First-principles data

rev-vdW-DF2 gives SnO [Pmn2<sub>1</sub>] a volume of 19.0 Å³/atom. Experiment gives SnO (P4/nmm) a volume of 17.48 Å³/atom (diffraction). GFN1-xTB (tight binding) gives WMo3SSe7 [P3m1] (remark: doubtful: it relaxed to a cell whose proportions differ from the given one's by over 8%) a volume of 19.4 Å³/atom. CHGNet 0.3.0 (machine-learned potential) predicts that B1 SrO (uniaxial strain ∥ [001]: +1%) has a volume of 17.7 Å³/atom. Measurements on unstrained SrO (Fm-3m) find a volume of 17.19 Å³/atom (298 K, diffraction). GFN1-xTB (tight binding) predicts that B<sub>3</sub>N<sub>2</sub>P [Cm] (uniaxial strain ∥ [010]: -1.2%) has a volume of 7.8 Å³/atom.